We ran PBEsol on BaSrCu4O4 in I-4m2 and found that its cell volume per atom is 15.3 Å³/atom. We ran AM05 on Cr4N in Cmmm, orthorhombic (at 7.5 GPa) and found that its cell volume per atom is 9.9 Å³/atom. When CaF2-type nickel disilicide (+3% uniaxial strain along [110]) is calculated with r²SCAN+rVV10, the cell volume per atom is 13.1 Å³/atom. Measurements on unstrained NiSi2 (Fm-3m) find a volume of 13.17 Å³/atom (diffraction). When K2Na2OSe in P4mm (+1.6% biaxial strain in the (100) plane) is calculated with mBEEF, the cell volume per atom is 23.0 Å³/atom.